Calculated properties

1. ordered Mg0.5Cd0.5Br2 [R-3m]: r²SCAN, averaged at 300 K mean hole mass 3.47 mₑ
2. NbIn2S2 [R3m]: r²SCAN+rVV10 volume 22 Å³ per atom
3. Li2P2S6 [C2/m]: r²SCAN+D4 net magnetic moment 0.0 μB per atom
4. Li2CdGeO4 [I-42m]: DD-RSH-CAM with spin-orbit coupling computed band gap 5.7 eV
5. PbCl2-type barium dibromide: r2SCAN meta-GGA volume 35 Å³ per atom [experimental value: volume 33.90 Å³/atom (diffraction)]
6. Ti2MgCN2 [P-3m1]: DFT (PBEsol) mean linear thermal expansion at 300 K in the full quasi-harmonic approximation by PBEsol 8.8 10⁻⁶/K, share of the other modes' expansion at 300 K that stiffening modes cancel, by PBEsol 0.0 %
7. Be2Pt [I4/mmm]: r2SCAN meta-GGA formation energy -0.3 eV per atom
8. Cu2Pt4Rh3 [P-3m1]: DFT (PBEsol) formation energy 0.0 eV per atom
9. cesium stannate [Cmcm]: HSE06 hybrid DFT computed band gap 4.2 eV
10. Ca4PtO6 [R-3c]: r2SCAN meta-GGA net magnetic moment 0.0 μB per atom
11. AgAsSe [P-3m1]: HSE06 hybrid DFT computed band gap 0.0 eV
12. LiLaPo2 [R-3m], temperature: 300: self-consistent phonons (a learned potential corrected by PBEsol, on DFT's structure as the potential relaxed it when warm) lowest static frequency in the superlattice at 300 K by SCPH in a potential corrected to PBEsol 14 cm⁻¹, static frequency of the softest mode that doubles the cell at 300 K by SCPH in a potential corrected to PBEsol 21 cm⁻¹, static frequency of the lowest optical mode at Γ at 300 K by SCPH in a potential corrected to PBEsol 64 cm⁻¹, anharmonicity σ at 300 K by SCPH as relaxed by a learned potential corrected to PBEsol 0.34, volume at 300 K by SCPH in a potential corrected to PBEsol 33.04 Å³ per atom, vibrational free energy at 300 K by SCPH in a potential corrected to PBEsol -67.9 meV per atom
13. brookite titania [Pbca]: r2SCAN meta-GGA density 4.12 g/cm³, energy above competing phases -146 meV/atom, cohesive energy 6.78 eV/atom [experimental value: density 4.13 g/cm³ (brookite, specific gravity); TiO2 (phase not stated): cohesive energy 436 kcal/mol (298 K)]
14. Pd3Th2BaP3 [P-6m2]: r2SCAN meta-GGA spin polarisation of the current, negative for the minority spin 0.0 %, lowest plasma frequency of any direction 0.90 eV, highest plasma frequency of any direction 2.34 eV, resistivity times mean free path 28.1 10⁻¹⁶ Ω m², resistivity times mean free path, along the best axis 20.2 10⁻¹⁶ Ω m², resistivity times mean free path, along the worst axis 126.1 10⁻¹⁶ Ω m²
15. AuCdSn [F-43m]: r2SCAN meta-GGA formation energy -0.2 eV per atom
16. ScRhH3 [Cmcm]: r2SCAN meta-GGA phonon-limited resistivity at 300 K along the best direction 2.87 μΩ cm, ratio of the highest to the lowest resistivity by direction 79.10, phonon-limited resistivity at 77 K by Ziman's formula in r2SCAN 0.92 μΩ cm, rise of the phonon-limited resistivity with temperature at 300 K in r2SCAN 0.491 % per K, Drude lifetime of the electrons at 300 K in r2SCAN 39.5 fs, plasma energy in r2SCAN 3.84 eV